(100)-oriented In3NAs2 surface (space group Imm2, no. 44), 8.0 Å film
functional: HSE03
computed smallest direct gap: 1.261 eV

HfSn3O8 (space group Cmmm, no. 65)
functional: HSE06@PBE
computed smallest direct gap: 3.316 eV

(11-20)-oriented MgHgZnS3 surface (space group P3m1, no. 156), 6.0 Å film
functional: GGA-PBEsol
computed smallest direct gap: 1.965 eV

(010)-oriented Ga2AlAs3 surface (space group Imm2, no. 44), 6.0 Å film
functional: GLLB-SC
computed smallest direct gap: 1.453 eV

α-PbO (space group P4/nmm), sheet, 3 layers
functional: WC
computed smallest direct gap: 2.020 eV
observed: bulk PbO (P4/nmm): smallest direct gap 2.84 eV (300 K, optical absorption)

AuBr (gold(I) bromide) (space group P4_2/ncm, no. 138), two-dimensional structure, 4 layers
functional: revTPSS
computed smallest direct gap: 1.742 eV

(110)-oriented cubic aluminum antimonide surface, 13.1 Å film
functional: DFT-LDA
computed smallest direct gap: 1.185 eV
observed: AlSb (F-43m): smallest direct gap 2.22 eV (single crystal, 300 K, p-type, electroreflectance)

CaMgC4 (space group Cm)
functional: PBEsol+D3
computed smallest direct gap: 2.886 eV

(11-20)-oriented wurtzite magnesium telluride surface, 4.6 Å film
functional: GGA-PBE
computed smallest direct gap: 3.024 eV
observed: bulk MgTe (β, wurtzite, P63mc): band gap 3.49 eV (direct)

Sb2Te3 (antimony telluride) (space group R-3m, no. 166), two-dimensional structure, 1 layer
functional: PBEsol+D3(BJ)
computed smallest direct gap: 0.949 eV

(110)-oriented xenotime-type scandium phosphate surface, 4.7 Å film
functional: RPBE
computed smallest direct gap: 4.223 eV

(0001)-oriented corundum-type gallium oxide surface, 6.7 Å film
functional: HSE06@PBE
computed smallest direct gap: 4.941 eV
observed: bulk Ga2O3 (corundum, R-3c): smallest direct gap 5.32 eV

(001)-oriented NaSb surface (space group P2_1/c, no. 14), 11.0 Å film
functional: GGA-PBEsol
computed smallest direct gap: 0.928 eV
observed: bulk NaSb (P21/c): band gap 0.82 eV

(10-10)-oriented wurtzite indium nitride surface (space group P6_3mc, no. 186), 12.2 Å film
functional: HSEsol
computed smallest direct gap: 0.842 eV
observed: bulk InN (P63mc): band gap 0.7 eV (photoluminescence)

(11-20)-oriented SnSiGe2 surface (space group R3m, no. 160), 6.2 Å film, hydrogen-capped
functional: GGA-PBEsol
computed smallest direct gap: 1.370 eV

stishovite (silica), (100) surface, 8.5 Å film
functional: PBE0@PBE
computed smallest direct gap: 7.269 eV
observed: bulk SiO2 (P42/mnm): optical gap 8.75 eV (single crystal, 290 K, optical absorption threshold)

Ru2GeSi (space group P2_1, no. 4)
functional: HSE06 hybrid DFT
remark: doubtful: the step to a band edge, which was taken from another method's bands, may not hold here
computed smallest direct gap: 0.703 eV
observed: RuSi0.5Ge0.5 (alloy, P213): band gap 0.2 eV (electrical transport)

Hf2ZrSe6 (space group C2/m, no. 12), two-dimensional structure, 1 layer
functional: DFT-LDA
computed smallest direct gap: 0.537 eV

Ba2YTaO6 (barium yttrium tantalate) (space group Fm-3m, no. 225)
functional: PBE0@PBE
computed smallest direct gap: 5.917 eV
observed: band gap 4.6 eV (powder, diffuse reflectance)

HfO2 (space group Pbca)
functional: HSE06@PBE
computed smallest direct gap: 5.838 eV
observed: HfO2 (monoclinic, P21/c): smallest direct gap 5.61 eV (powder, 300 K, diffuse reflectance)

PbSb2Te4 (space group R-3m, no. 166), two-dimensional structure, 2 layers
functional: HSE06 hybrid DFT
computed smallest direct gap: 0.648 eV

(110)-oriented antifluorite sodium selenide surface (space group Fm-3m, no. 225), 4.8 Å film
functional: HSE06@PBE
computed smallest direct gap: 2.973 eV

Sr2CuO3 (space group Immm), (010) surface, 8.0 Å film
functional: GGA-PBEsol
computed smallest direct gap: 0.524 eV
observed: bulk Sr2CuO3 (Immm): optical gap 1.5 eV (roughly, the absorption edge, at an unstated temperature)

AlAs (aluminum arsenide), slab cut parallel to the (110) plane, about 14 Å thick, with N for the outermost As
functional: r2SCAN meta-GGA
computed smallest direct gap: 0.307 eV